Computed values

With HSE06, we obtain for Al4SiC4 (Pnma) a calculated smallest direct gap of 2.07 eV. As measured, Al4SiC4 (hexagonal wurtzite-type Al4SiC4, P63mc) has a smallest direct gap of 3.2 eV (phase modulated spectroscopic ellipsometry).
With r²SCAN, we obtain for RhPt3Bi8 (P2/m) an intrinsic resistivity at 300 K of 18.7 μΩ-cm.
Calculations on Hf2S3 (C2/m) with r²SCAN yield a root mean square Fermi velocity of 5.79 10⁵ m/s, an unscreened plasma frequency along a of 4.13 eV, a ħω_p,b of 4.54 eV and a c-axis plasma frequency of 3.48 eV.
With r2SCAN+rVV10, we obtain for the cesium lead selenide Cs6PbSe4 (P63mc, hexagonal) a static dielectric constant of 8.8.
Calculations on MgCd2O3 (Cmc21) with r²SCAN yield a largest principal value of the r2SCAN BTE lattice thermal conductivity tensor at 300 K of 11.09 W m-1 K-1.
Calculations on SbB3O6 (C2, monoclinic) with r2SCANh (remark: without LO-TO splitting) yield a maximum zone-center phonon frequency (no LO-TO splitting) of 1497 cm-1.
With r²SCAN, we obtain for the (001) surface of GeSe2 (Fdd2) a specific surface energy of 0.21 J m-2.
With r²SCAN, we obtain for L12 FeNi3 (Pm-3m) a total magnetic moment per atom of 1.33 μ_B/atom. As measured, FeNi3 (Pm-3m) has a saturation moment per atom of 1.183 μB (magnetic induction).
With r²SCAN, we obtain for full-Heusler Fe2MnSi a maximum on-site magnetic moment of 2.76 Bohr magnetons, a magnetization of 0.00 T, a magnitude of the spin polarization at the Fermi level of 0.00 % and a magnetic energy difference ΔE = E_other − EFM (lowest-energy other order) of -50 meV per magnetic atom. As measured, it has a saturation moment per atom of 0.4625 μB (2 K, spontaneous magnetization).
Calculations on orthorhombic lanthanum scandate with r²SCAN yield a largest principal value of the lattice thermal conductivity tensor at 300 K calculated with the r²SCAN functional of 5.51 W m-1 K-1.
With r²SCAN, we obtain for Mg2Ni2Ge (Immm) a shear modulus G of 53 GPa and a modulus of elasticity in tension of 135 GPa.
With r²SCAN, we obtain for the calcium manganese titanium oxide Ca2MnTiO6 (P21/c, monoclinic) a total magnetic moment per atom of 0.00 μ_B/atom.
Calculations on Ba2Sr2CaTi5O15 (Pm, monoclinic) with r²SCAN yield a phononic thermal conductivity κph parallel to the crystallographic a axis at 300 K from the BTE at the r2SCAN level of 2.92 W m-1 K-1, a κL along b at 300 K (r2SCAN, phonon BTE) of 4.00 W m-1 K-1, a κL along c at 300 K (r2SCAN-BTE) of 2.15 W m-1 K-1, a phonon mean free path at 50% cumulative lattice thermal conductivity at 300 K (BTE, r2SCAN) of 1.5 nm, a Tr(κL)/3 of the isotopically pure material at 300 K (BTE, r2SCAN functional) of 3.04 W m-1 K-1 and a four-phonon scattering rate of heat-carrying phonons normalized to their total rate at 300 K (Boltzmann equation, r2SCAN functional) of 14.6 %.
Calculations on In3GaP4 (P-43m) with HSE06 yield a κ_lat (a axis, 300 K, HSE06 BTE) of 54.57 W m-1 K-1, a lattice thermal conductivity along the b axis at 300 K from the Boltzmann transport equation with HSE06 of 54.57 W m-1 K-1, a phonon thermal conductivity along c at 300 K from Boltzmann transport calculations with the HSE06 hybrid functional of 54.57 W m-1 K-1, a κ-weighted median phonon MFP (HSE06, BTE, 300 K) of 618.8 nm, a mean lattice contribution to the thermal conductivity at 300 K with all elements monoisotopic (Boltzmann equation, HSE06) of 55.47 W m-1 K-1 and a τ_4ph⁻¹/τ_tot⁻¹ for heat-carrying phonons at T = 300 K (HSE06, Boltzmann equation) of 25.0 %.
Calculations on baddeleyite-type NbON (P21/c) with BSE on r2SCAN yield a X-ray linear dichroism (XLD) at the nitrogen K edge of 1.44 Mb and a BSE depth of the lowest-energy N K-edge XAS peak below the CBM of -0.8 eV.
Calculations on Bi4Te3Se3 (R3m, rhombohedral) (temperature: 600, bands: hse06, doping: 20) with Boltzmann transport at a constant relaxation time (r2SCAN's bands fitted to HSE06's, with spin-orbit coupling) yield a Seebeck coefficient at 600 K and an electron concentration of 10²⁰ cm⁻³ in the constant relaxation time approximation of -83 μV K⁻¹, an n-type conductivity mass at 600 K and a doping level of 10²⁰ cm⁻³ of 0.41 m₀, a complexity factor (n-type, 10²⁰ carriers/cm³, 600 K) of 0.7, a peak thermoelectric power factor (PF) for electrons at 600 K with a constant relaxation time of 10 fs of 4.1 μW/(cm K²), an n-type PF_max (best axis, 600 K, τ = 10 fs) of 6.2 μW/(cm K²) and an n-type power factor anisotropy at 600 K (best-axis peak over worst-axis value at the same doping) of 239.7.
Calculations on the tin sulfide Sn3S4 (C2/m, monoclinic) with perturbation theory (r2SCAN) yield an ε_inf specified in the AMSET settings of 13.1.
With r2SCAN, Reuss's bound at 300 K, we obtain for La2Ga2Pb3 intermetallic (C2/m, monoclinic) a bulk modulus (Reuss bound) at 300 K calculated with r²SCAN of 46.3 GPa.
With harmonic phonons in HSE06 (as a correction to r2SCAN's), we obtain for antifluorite K2O (Fm-3m) a HSE06 mean phonon frequency ⟨ω⟩ of 162 cm-1, a ZPE (HSE06) of 30.1 meV/atom, a lowest HSE06 phonon frequency among modes that double the primitive cell (negative if imaginary) of 50.5 cm-1 and a maximum phonon frequency (HSE06) of 346 cm-1.
Calculations on zinc-blende ZnS with HSEsol yield a ΔHf of -0.98 eV per atom. When it is measured, the formation enthalpy is -202.9 kJ/mol (sphalerite, 298 K).
Calculations on CaTa2N3 (P63/mcm) with r²SCAN yield a total magnetic moment per atom of 0.00 μ_B/atom.
With r2SCAN+rVV10, we obtain for a (111)-oriented surface of thiospinel CuIr2S4 a specific surface energy of 1.28 J m-2.
With HSE06, with r2SCAN's spin-orbit correction, we obtain for the barium zinc oxide BaZn2O3 (Cmc21, orthorhombic) (wavelength: 193, thickness: 2000, diameter: 80, bias: 5, gap: HSE06, bands: semilocal) a calculated photodiode band gap of 3.53 eV.
Calculations on Zn2GaO2N (Cmc21) with AMSET without the carriers' screening of phonons (r2SCAN's bands fitted to HSE06's, with spin-orbit coupling) yield a POP share of the total electron scattering rate at 600 K (pure crystal) of 93 %, a best-to-worst-axis S²σ ratio at 600 K from AMSET, at the electron concentration that maximizes the best-axis S²σ of 1.1, a (S²σ)_max along the best-performing axis (n-type, T = 600 K, AMSET) of 2.9 μW/(cm K²), an electrical conductivity σ calculated with AMSET for 10¹⁹ cm⁻³ electron doping at 600 K of 79 S/cm and an electron mobility at n = 10¹⁹ cm⁻³ and 600 K (AMSET) of 49 cm² V⁻¹ s⁻¹.
Calculations on Ga4SnSb2Te (I-42m, tetragonal) (temperature: 600, bands: hse06, doping: 19) with Boltzmann transport at a constant relaxation time (r2SCAN's bands fitted to HSE06's, with spin-orbit coupling) yield a thermopower at 600 K for 10¹⁹ cm⁻³ hole doping within the constant scattering time approximation of 302 μV K⁻¹, a conductivity effective mass m*c for 10¹⁹ cm⁻³ p-type doping at 600 K of 0.35 m₀, a Fermi surface complexity factor at a hole concentration of 10¹⁹ cm⁻³ and 600 K of 1.8, a maximum p-type power factor at 600 K (τ = 10 fs) of 14.3 μW/(cm K²), a p-type PF_max (best axis, 600 K, τ = 10 fs) of 14.4 μW/(cm K²) and a p-type power factor anisotropy at 600 K (best-axis peak over worst-axis value at the same doping) of 1.0.
Calculations on a (0001)-oriented surface of manganese palladium indium antimonide Mn2Pd4InSb (R-3m, rhombohedral) with r²SCAN yield a work function of 4.83 eV.
Calculations on Fe2TiGa intermetallic (Fm-3m, cubic) with revTPSS yield a ρ of 7.99 g/cm^3 and a N(EF) of 0.90 per eV per atom.
Calculations on GdScS3 (Pnma) with r²SCAN (remark: without scattering by spins) yield a phononic thermal conductivity κph parallel to the crystallographic a axis at 300 K from the BTE at the r2SCAN level of 2.35 W m-1 K-1, a κL along b at 300 K (r2SCAN, phonon BTE) of 2.06 W m-1 K-1, a κL along c at 300 K (r2SCAN-BTE) of 2.02 W m-1 K-1, a Tr(κL)/3 of the isotopically pure material at 300 K (BTE, r2SCAN functional) of 2.17 W m-1 K-1 and a largest principal value of the r2SCAN BTE lattice thermal conductivity tensor at 300 K of 2.35 W m-1 K-1.
Calculations on the sodium copper iron oxide Na4Cu3FeO8 (R-3m, rhombohedral) (temperature: 300, mass of: Fe, mass: 12.0) with Boltzmann equation in r2SCAN+U, with Fe's mass set to 12 (remark: without scattering by spins) yield a κl,avg (300 K, BTE, r2SCAN+U, mass of one element modified) of 12.70 W m-1 K-1, a largest eigenvalue of the κl tensor at 300 K (Peierls–Boltzmann equation, r2SCAN+U, mass of one species rescaled) of 14.52 W m-1 K-1, a lattice thermal conductivity along the least conductive direction at 300 K (BTE, r2SCAN+U, atomic mass of one element modified) of 9.06 W m-1 K-1, a r²SCAN+U Boltzmann-transport phonon thermal conductivity anisotropy factor (maximum/minimum) at 300 K with one element's atomic mass altered of 1.60, an average κL without isotope scattering at 300 K (r2SCAN+U BTE, one element's mass changed) of 12.80 W m-1 K-1 and a κ_lat(300 K) along the a axis from the BTE with r2SCAN+U force constants and mass substitution on one element of 14.52 W m-1 K-1.
With r²SCAN, we obtain for the barium palladium tin arsenide BaPd2SnAs (I4/mmm, tetragonal) an intrinsic resistivity at 300 K of 24.1 μΩ-cm.
With HSE06, we obtain for Ga4SiO8 (C2/m, monoclinic) a calculated smallest direct gap of 4.62 eV, a ρ of 5.31 g/cm^3 and an energy relative to competing phases of 67 meV/atom.
With DD-r2SCANH, we obtain for LiMgBN2 (I-4m2) a calculated energy band gap of 5.25 eV.